Simulation summary

DFT-PBEsol run on Ru2FePb [Fm-3m] finished: cell volume per atom = 15.2 Å³/atom
WC run on SrHfO3 [Imma], (001) in-plane biaxial strain of -3% finished: calculated energy band gap = 3.80 eV; vs experiment: unstrained SrHfO3 (cubic perovskite, Pm-3m): band gap 6.1 eV
SCAN run on LuScTi2O7 [C2/c] finished: calculated energy band gap = 4.07 eV
DFT (r2SCAN) run on Cs2InScBr6 [Fm-3m] finished: shear modulus (VRH average) = 6.53 GPa, Young's modulus E in the Hill approximation = 17.45 GPa, elastic tensor component C11 = 39.28 GPa, elastic tensor component C12 = 6.86 GPa, elastic tensor component C44 = 3.17 GPa
DFT-PBEsol run on V2WNb2C5 [R-3m] finished: length of lattice vector a = 3.050 angstrom, lattice parameter c = 37.13 angstrom, mass density = 8.850 g/cm³, mean nearest-neighbour distance = 2.137 angstrom, shortest C nearest-neighbour distance = 2.099 angstrom, longest C–X distance (X = first-shell neighbor) = 2.210 angstrom
PBE+U run on CsMnZn3F9 [P-6c2] finished: length of lattice vector a = 7.555 angstrom, lattice parameter c = 11.43 angstrom
MACE-MPA-0 (machine-learned potential) run on In3Ga2Sb5 [R3m], -1.5% biaxial strain in the (0001) plane finished: strain energy per atom = 4.418 meV atom⁻¹, mean in-plane normal stress in the tension-positive convention = -1.426 GPa
DFT (r2SCAN) run on cubic perovskite CsCdF3 [Pm-3m] finished: cell volume per atom = 17.9 Å³/atom
PET-OMAD-S (machine-learned potential) run on monoclinic ZrO2 [P21/c] finished: cell volume per atom = 11.6 Å³/atom; vs experiment: volume 11.72 Å³/atom (diffraction)
DFT (LDA) run on HfZr4CN4 [R-3m] finished: length of lattice vector a = 3.212 angstrom, lattice parameter c = 39.35 angstrom, mass density = 8.664 g/cm³, mean nearest-neighbour distance = 2.257 angstrom, shortest Hf nearest-neighbour distance = 2.237 angstrom, longest Hf–X distance (X = first-shell neighbor) = 2.237 angstrom
GLLB-SC run on InScN2 [P3m1], +2% biaxial strain in the (0001) plane finished: electron band mass = 0.21 m₀
DFT-PBE run on MgSnZn2O4 [P-42m] finished: cell volume per atom = 14.0 Å³/atom
rev-vdW-DF2 run on GeScSbTe4 [R3m], (0001) in-plane biaxial strain of +1.6% finished: strain energy per atom = 3.201 meV atom⁻¹, mean in-plane normal stress in the tension-positive convention = 1.074 GPa
DFT (LDA) run on W4S7Se [P3m1], at 2 GPa finished: calculated energy band gap = 0.56 eV
DFT (r2SCAN) run on moissanite-6H (SiC) finished: electron band mass = 0.59 m₀; vs experiment: electron mass 0.61 m_e (6H)
PBE+D3 run on trigonal Te [P3121], under uniaxial strain of -2% in the [11-20] direction finished: minimum optical phonon frequency ω_min at the Γ point (imaginary modes negative) = 76.23 cm^-1